First-principles data

1. Nb3CrC4 in Pm-3m, -1% biaxial strain in the (001) plane: MS1 volume 11 Å³ per atom
2. Sr2IrH5 in I4mm, +1.2% uniaxial strain along [001]: r2SCAN volume 14 Å³ per atom
3. CuMoO4-III in P-1, -4.5% biaxial strain in the (010) plane: PBEsol (remark: not the ground state; doubtful: two programs disagree under PBEsol) density of states within about 0.4 eV of the Fermi level 0.366 states/eV per atom, largest spin moment on one atom 0.000 μB, energy relative to the unstrained cell 26.86 meV/atom
4. CaCo2Si2 in I4/mmm, +3% uniaxial strain along [110], other dimensions held: PBEsol (remark: without LO-TO splitting) highest zone-center phonon 386 cm⁻¹
5. Ru4Al3In9 in P1: r2SCAN lowest optical phonon at the zone centre (negative if imaginary) 46.36 cm⁻¹
6. KCu4P3 in R-3m: TPSS density of states within about 0.2 eV of the Fermi level 0.452 states/eV per atom
7. RbNaCdF6 in P312, +4.5% shear strain between [11-20] and [0001]: CHGNet 0.3.0 (machine-learned potential) energy relative to the unstrained cell 0.929 meV/atom, shear stress 0.341 GPa
8. Ti3TaZn2 in P-3m1, on the lattice of Ti3TaSn2: PBEsol+SOC density of states within about 0.2 eV of the Fermi level 1.468 states/eV per atom
9. Sr2SeI2 in P-3m1, on the lattice of Sr2TeI2: r2SCAN+D3(BJ) calculated band gap 3.4 eV
10. ZrPtIn in F-43m: PET-OMAD-S (machine-learned potential) formation energy -0.8 eV per atom
11. SnSi4 in C2/m: GFN1-xTB (tight binding) volume 24 Å³ per atom
12. zinc-blende CdTe in F-43m, +0.8% uniaxial strain along [110]: bond-order (force field) volume 34 Å³ per atom; vs lab value: unstrained CdTe (F-43m): volume = 34.01 Å³/atom (diffraction)
13. LiYS2 in I41/amd: HSE06 calculated smallest direct gap 2.943 eV
14. BaZnBiH in P3m1: PBEsol (remark: without LO-TO splitting) highest zone-center phonon 1212 cm⁻¹
15. RhPdZnAl in P4mm, at 6 GPa: r2SCAN (remark: without LO-TO splitting) highest zone-center phonon 350 cm⁻¹
16. TiMoSSe3 in P3m1, +0.8% biaxial strain in the (0001) plane: GFN1-xTB (tight binding) (remark: doubtful: it relaxed to a cell whose proportions differ from the given one's by over 8%) volume 19 Å³ per atom